Simulation summary

Calculations on neutral rhodium on the germanium site (Rh(Ge)) (site 1 of 2) in BaCaGe2Rh2 (No. 99) (24-atom simulation cell) with r²SCAN yield an electronic density of states near the Fermi level (within about 0.4 eV) of 0.491 states/eV per atom.
Calculations on ScTiRu6B (F-43m) with PBEsol yield an electronic density of states near the Fermi level (within about 0.4 eV) of 1.192 states/eV per atom and an excess enthalpy over a mechanical mixture of Fm-3m Sc2Ru6B and Fm-3m Ti2Ru6B of 8.291 meV atom⁻¹.
With PBEsol, we obtain for the neutral barium self-interstitial (Ba(i)) in Ba2O6PdY (No. 225) (40-atom simulation cell) an electronic density of states near the Fermi level (within about 0.4 eV) of 0.555 states/eV per atom.
With HSEsol, we obtain for La6Sb2AsTe3 (P-1) an electronic density of states near the Fermi level (within about 0.4 eV) of 0.348 states/eV per atom.
Calculations on NOV16 (No. 65) with GAM yield an electronic density of states near the Fermi level (within about 0.4 eV) of 1.048 states/eV per atom and an excess enthalpy over a mechanical mixture of P42/mnm V8O and P42/mnm V8N of -0.356 meV atom⁻¹.
Calculations on V3C2 (Cmcm) with LDA yield an electronic density of states near the Fermi level (within about 0.4 eV) of 0.513 states/eV per atom.
With HSE06, we obtain for CaCoP2Rh (No. 119) an electronic density of states near the Fermi level (within about 0.4 eV) of 0.319 states/eV per atom, a spin polarization near E_F of 16.51 % and a maximum local spin moment of 1.502 μB.
Calculations on a boron substitutional on carbon (B(C)) (site 2 of 6) in C6Ta3TiV2 (No. 156) (1 out of 24) with HSE06 (remark: doubtful: the cells may differ in a second way, such as a distortion that only some of them made, so their differences needn't come from the stated change) yield an electronic density of states near the Fermi level (within about 0.4 eV) of 0.276 states/eV per atom.
With PBEsol, we obtain for a neutral vacant vanadium site (Va(V)) in B3TaV (No. 63) (50-atom simulation cell) an electronic density of states near the Fermi level (within about 0.4 eV) of 0.295 states/eV per atom.
With rVV10, we obtain for a neutral vacant phosphorus site (Va(P)) in AsP (No. 156) (36-atom simulation cell) an electronic density of states near the Fermi level (within about 0.4 eV) of 0.221 states/eV per atom.
With SOGGA, we obtain for a neutral nitrogen interstitial (N(i)) in MgNiRh2 (No. 119) (32-atom simulation cell) (remark: doubtful: the average over energy may be far from the value at the Fermi level itself, and can even change the other way) an electronic density of states near the Fermi level (within about 0.4 eV) of 1.091 states/eV per atom.
With r2SCAN+D3(BJ), we obtain for AuF12Sb2 (No. 2) an electronic density of states near the Fermi level (within about 0.4 eV) of 0.182 states/eV per atom.
With PBEsol, we obtain for a neutral Pt-on-P antisite (4-fold site) in Ca2ScPt7P3 (I-4m2) (26-atom cell) an electronic density of states near the Fermi level (within about 0.4 eV) of 0.397 states/eV per atom.
Calculations on a neutral Pd vacancy in IrPdCuGa (F-43m) (32-atom cell) with r²SCAN yield an electronic density of states near the Fermi level (within about 0.4 eV) of 0.425 states/eV per atom.
Calculations on B1 CrN with HSE06 (remark: not the ground state) yield an electronic density of states near the Fermi level (within about 0.4 eV) of 0.044 states/eV per atom, a spin polarization near E_F of 84.29 % and a maximum local spin moment of 2.681 μB. In experiments on it, the ordered moment is 2.4 μB (for Cr, in the orthorhombic phase below the Néel point, by neutron diffraction).
With PBEsol, we obtain for a scandium substitutional on copper (Sc(Cu)) in Cu3Au-type Cu3Pt (1 out of 24) an electronic density of states near the Fermi level (within about 0.4 eV) of 0.369 states/eV per atom.
Calculations on Au6CaGe2 (No. 123) with r²SCAN yield an electronic density of states near the Fermi level (within about 0.4 eV) of 0.294 states/eV per atom.
Calculations on Ta3Nb4C7 (R-3m) with HSE06 yield an electronic density of states near the Fermi level (within about 0.4 eV) of 0.287 states/eV per atom.
Calculations on Ir3Rh3Ti2 (No. 187) with HSE06 yield an electronic density of states near the Fermi level (within about 0.4 eV) of 0.567 states/eV per atom.
With r²SCAN, we obtain for a neutral Zn vacancy (site 1 of 3) in Sr5Zn6 (Cmmm) (33-atom cell) an electronic density of states near the Fermi level (within about 0.4 eV) of 0.800 states/eV per atom.
Calculations on Ti4Ag7Au (I4mm) with PBEsol yield an electronic density of states near the Fermi level (within about 0.4 eV) of 0.522 states/eV per atom.
Calculations on a neutral In vacancy in Y10In3Sn3 (P-62m) (32-atom cell) with PBEsol yield an electronic density of states near the Fermi level (within about 0.4 eV) of 0.938 states/eV per atom.
With PBEsol, we obtain for a gadolinium substitutional on molybdenum (Gd(Mo)) (site 1 of 2) in MoN (No. 194) (1 out of 16) an electronic density of states near the Fermi level (within about 0.4 eV) of 0.403 states/eV per atom, a spin polarization near E_F of -0.90 %, a net spin magnetisation per cell of 6.425 μB and a maximum local spin moment of 6.616 μB.
With HSE06, we obtain for a neutral vacant molybdenum site (Va(Mo)) (site 2 of 3) in Mo3NbSe6Te2 (No. 156) (36-atom simulation cell) an electronic density of states near the Fermi level (within about 0.4 eV) of 0.339 states/eV per atom.
With HSE06, we obtain for Ag3Al2Sr (No. 191) an electronic density of states near the Fermi level (within about 0.4 eV) of 0.399 states/eV per atom.
Calculations on Au3In4Sn2 (I-4m2) with r2SCAN+SOC (remark: doubtful) yield an electronic density of states near the Fermi level (within about 0.4 eV) of 0.343 states/eV per atom.
With HSE12s, we obtain for Ge6Rh7Sc4 (No. 229) an electronic density of states near the Fermi level (within about 0.4 eV) of 0.335 states/eV per atom.
With PBEsol, we obtain for a titanium substitutional on zirconium (Ti(Zr)) in Al3Au2Hf2IrZr (No. 38) (1 out of 4) an electronic density of states near the Fermi level (within about 0.4 eV) of 0.563 states/eV per atom.
Calculations on a neutral oxygen interstitial (O(i)) in InMg5Zn2 (No. 69) (32-atom simulation cell) with r²SCAN yield an electronic density of states near the Fermi level (within about 0.4 eV) of 0.347 states/eV per atom.
With PBEsol, we obtain for a neutral vacant nitrogen site (Va(N)) (next to 1 Mo and 5 Ta) in AlMoN2Ta2 (No. 11) (24-atom simulation cell) an electronic density of states near the Fermi level (within about 0.4 eV) of 0.380 states/eV per atom.
Calculations on a neutral vacant yttrium site (Va(Y)) (20-fold site) in Al7Y3Zn2 (No. 166) (48-atom simulation cell) with HSE12s yield an electronic density of states near the Fermi level (within about 0.4 eV) of 0.266 states/eV per atom.
Calculations on a tin substitutional on zirconium (Sn(Zr)) in C4Hf4NZr (No. 160) (1 out of 4) with HSE06 yield an electronic density of states near the Fermi level (within about 0.4 eV) of 0.117 states/eV per atom.